Cs2Ag2TiS4 [P4_2/mcm, No. 132], geometry optimized at the r²SCAN+rVV10 level | G0W0 from PBE | calculated band gap 2.90 eV; vs experiment: optical gap = 2.44 eV (at an unstated temperature, from optical measurements)
TiRh [P4/mmm] | revPBE+D3 | lattice parameter along the a axis 2.905 Å | lattice parameter c 3.356 Å; vs experiment: a = 2.988, c = 3.35 Å (diffraction)
TmAu2 [I4/mmm] | AM05 | ΔEf -0.89 eV per atom
iron(III) oxychloride (FeOCl) [Pmmn, No. 59] | B3LYP (remark: it relaxed far from the starting structure; from a calculation that gave no moduli) | elastic constant C11 105 GPa | elastic constant C12 39.6 GPa | elastic constant C13 0.1 GPa | elastic constant C33 0.5 GPa | elastic constant C44 0.0 GPa | elastic constant C66 42.3 GPa
awaruite (FeNi3) | BEEF-vdW | ΔEf -0.10 eV per atom
OsO2 [P42/mnm] | optB86b-vdW | net magnetization 0.00 μ_B/atom
C14 ScMn2 [P6_3/mmc, No. 194] | vdW-DF-cx | lattice parameter along the a axis 4.825 Å | lattice parameter c 8.001 Å; vs experiment: a = 5.03, c = 8.19 Å (MgZn2 type (C14))
Heusler Mn2VGa [Fm-3m, No. 225] | DFT (r2SCAN) | lattice parameter along the a axis 6.060 Å; vs experiment: a = 6.095 Å (diffraction)